formula; symmetry; system; method; result; experiment
vacancy-ordered double perovskite Cs2PtCl6; Fm-3m; -0.5% uniaxial strain along [111]; PBEsol; "unit-cell parameter a 10.19 Å; calculated density 4.232 g/cm^3; avg. NN distance rNN 2.606 Å; distance from platinum to the closest atom in its first coordination shell 2.323 Å; d_max from Pt to its first coordination shell 2.323 Å; avg. transverse strain εT 0.128 %"; unstrained Cs2PtCl6 (Fm-3m): a = 10.215 Å (299 K, X-ray powder diffraction), density = 4.197 g/cm³
In4Ga4S3Se5; P3m1; -; PBE+D3(BJ); "unit-cell parameter a 3.830 Å; cell length c 32.40 Å; calculated density 4.960 g/cm^3; avg. NN distance rNN 2.522 Å; distance from selenium to the closest atom in its first coordination shell 2.491 Å; d_max from Se to its first coordination shell 2.618 Å"; -
hafnium titanium molybdenum nitride (HfTi₂Mo₃N₆); P3m1; (0001) in-plane biaxial strain of +1.6%; r2SCAN; "unit-cell parameter a 2.956 Å; cell length c 16.55 Å; calculated density 8.567 g/cm^3; avg. NN distance rNN 2.177 Å; distance from titanium to the closest atom in its first coordination shell 2.122 Å; d_max from Ti to its first coordination shell 2.154 Å"; -
MoCSi; I4mm; -; PBEsol; "unit-cell parameter a 2.877 Å; cell length c 8.264 Å; calculated density 6.606 g/cm^3; avg. NN distance rNN 2.270 Å; distance from carbon to the closest atom in its first coordination shell 2.179 Å; d_max from C to its first coordination shell 2.179 Å"; -
Ruddlesden-Popper Sr₂SnO₄; I4/mmm; -; PBEsol; "unit-cell parameter a 4.063 Å; cell length c 12.56 Å; calculated density 5.734 g/cm^3; avg. NN distance rNN 2.141 Å; distance from strontium to the closest atom in its first coordination shell 2.381 Å; d_max from Sr to its first coordination shell 2.381 Å"; a = 4.037, c = 12.53 Å (K2MgF4 type)
ordered Sc₀.₇₅In₀.₂₅N; R3̄m; under uniaxial strain of -1.5% in the [11̄00] direction; PBE; "unit-cell parameter a 3.201 Å; cell length c 31.48 Å; calculated density 5.401 g/cm^3; avg. NN distance rNN 2.244 Å; distance from indium to the closest atom in its first coordination shell 2.300 Å; d_max from In to its first coordination shell 2.332 Å"; -
hexagonal Li₃P; -; (112̄0) in-plane biaxial strain of +1%; PBE; "unit-cell parameter a 4.275 Å; cell length c 7.659 Å; calculated density 1.429 g/cm^3; avg. NN distance rNN 2.499 Å; distance from lithium to the closest atom in its first coordination shell 2.455 Å; d_max from Li to its first coordination shell 2.797 Å"; unstrained Li3P (Na3As type, P63/mmc): a = 4.273 Å, density = 1.43 g/cm³ (298 K)
In₇GaAsSb₇; R3m; under uniaxial strain of -2.4% in the [0001] direction; PBE; "unit-cell parameter a 4.652 Å; cell length c 88.29 Å; calculated density 5.421 g/cm^3; avg. NN distance rNN 2.788 Å; distance from gallium to the closest atom in its first coordination shell 2.678 Å; d_max from Ga to its first coordination shell 2.782 Å"; -
lead cadmium telluride (PbCdTe₂); P4/mmm; under an applied pressure of 1.5 GPa; r2SCAN; "unit-cell parameter a 4.427 Å; cell length c 6.241 Å; calculated density 7.802 g/cm^3; avg. NN distance rNN 3.121 Å; average distance from the Te site to its 6 nearest neighbors 3.127 Å"; -
intermetallic Dy₂Ni₆Tl₃; R3̄c; -; PBE; "unit-cell parameter a 7.396 Å; cell length c 24.22 Å"; -
In4Br7; R-3m; -; r2SCAN; "unit-cell parameter a 7.656 Å; cell length c 47.07 Å; calculated density 4.248 g/cm^3; avg. NN distance rNN 2.741 Å"; a = 7.577, c = 46.577 Å (diffraction)
molybdenum rhenium telluride (MoReTe₄); P6̄m2; under an applied pressure of 2 GPa; rVV10; "unit-cell parameter a 3.615 Å; cell length c 13.56 Å; calculated density 8.573 g/cm^3; avg. NN distance rNN 2.741 Å; distance from molybdenum to the closest atom in its first coordination shell 2.762 Å; d_max from Mo to its first coordination shell 2.762 Å"; -
K₂SbNbO₆; P4/mmm; under an applied pressure of 20 GPa; PBEsol; "unit-cell parameter a 3.867 Å; cell length c 7.703 Å; calculated density 5.607 g/cm^3; avg. NN distance rNN 2.088 Å; distance from oxygen to the closest atom in its first coordination shell 1.925 Å; d_max from O to its first coordination shell 1.933 Å"; -
Cr2CN; P4/mmm; -; PBE; "unit-cell parameter a 2.903 Å; cell length c 4.111 Å; calculated density 6.231 g/cm^3; avg. NN distance rNN 2.053 Å"; -
intermetallic Ag₃CuNi₂Sn₂; P4̄m2; -; PBE; "unit-cell parameter a 4.340 Å; cell length c 6.915 Å; calculated density 9.460 g/cm^3; avg. NN distance rNN 2.746 Å; distance from tin to the closest atom in its first coordination shell 2.717 Å; d_max from Sn to its first coordination shell 3.283 Å"; -
TiSeTe; -; atomically thin sheet; PBE; "unit-cell parameter a 3.642 Å; avg. NN distance rNN 2.629 Å; vertical distance between the top and bottom atoms 3.283 Å; distance from titanium to the closest atom in its first coordination shell 2.541 Å; d_max from Ti to its first coordination shell 2.805 Å"; -